In₂Al₄P₃As₃ (space group P3m1) (-2% (0001) biaxial strain) was studied in hybrid DFT (HSE06), where its theoretical Eg^dir equals 1.645 eV, its strain energy equals 9.906 meV/atom and its average in-plane stress (σxx + σyy)/2 (tensile > 0) equals -3.480 GPa.
Experiment gives unstrained SrTe (Fm-3m) a smallest direct gap of 3.6 eV (optical spectroscopy). strontium monotelluride (space group P6₃/mmc) (under uniaxial strain of -2.4% in the [112̄0] direction) was studied in hybrid DFT (HSE06), where its theoretical Eg^dir equals 2.745 eV.
Within r2SCAN+D3(BJ)-ATM, ScGaWO6 (space group P-31c) (on the lattice of ScInWO6) is found to have a theoretical Eg^dir of 2.793 eV.
Measurements on AlAs (F-43m) find a smallest direct gap of 3.1 eV (zincblende, low temperature). zincblende aluminium arsenide was studied in DD-r2SCANH, where its theoretical Eg^dir equals 3.139 eV.
AgGa3As2Se2 (space group P-4m2) was studied in MS0, where its theoretical Eg^dir equals 0.312 eV.
Within DFT (r2SCAN), Mg₄CdZnO₆ (space group P2/m) is found to have a theoretical Eg^dir of 3.304 eV.
As measured, unstrained CdGa2O4 (Fd-3m) has a band gap of 3.5 eV (powder, diffuse reflectance). CdGa2O4 (space group Fd-3m) (on the lattice of ZnGa2O4) was studied in DFT (LDA), where its theoretical Eg^dir equals 2.595 eV.
Ca₃SnSe₄ (space group P4/mmm) was studied in hybrid DFT (HSE06), where its theoretical Eg^dir equals 0.728 eV.